DFT results

Al₃B₃N₄P₂ (space group P3m1) by LAK => theoretical band gap 0.0 eV
ordered In₀.₇₅Al₀.₂₅Sb (space group P4/mmm) by PBEsol => energy of formation 0.0 eV per atom
MnNi2Al3 (space group P4/mmm) by PET-OMat-S (machine-learned potential) => energy of formation -0.5 eV per atom
Cr-Fe-Co compound Cr₃FeCo₄ (space group I4/mmm), (001)-plane biaxial strain: +3%, cell clamped out of plane by PBEsol (remark: doubtful) => density of states within about 0.4 eV of the Fermi level 1.138 states/eV per atom, largest spin moment on one atom 2.175 μB, energy relative to the unstrained cell 28.89 meV/atom, mean in-plane stress, positive in tension 13.80 GPa, spin polarisation near the Fermi level -5.33 %
Mn2FeCo (space group Imm2) by HSE06 (remark: doubtful: it includes the strain energy of another functional's geometry) => energy of formation 0.5 eV per atom
chromium tungsten nitride CrWN₂ (space group Cm), -2.25% (001) biaxial strain by CHGNet 0.3.0 (machine-learned potential) => energy relative to the unstrained cell 5.685 meV/atom, mean in-plane stress, positive in tension -4.268 GPa
InSb (space group Pmna) by r2SCAN+SOC (remark: doubtful: it includes the strain energy of another functional's geometry) => energy of formation 0.1 eV per atom [experiment: InSb (F-43m): formation enthalpy = -34.1 kJ/mol, or -0.1767 eV/atom (298 K, tin solution calorimetry)]
copper niobium oxide CuNbO₃ (space group P2₁/c), -1% (001) biaxial strain by HSE12s => onset of strong absorption (10 per μm) 2.546 eV, reflectance at 589 nm 25.36 %, refractive index at 589 nm 3.029, extinction coefficient at 589 nm 0.004, refractive index at 193 nm 2.701, extinction coefficient at 193 nm 0.923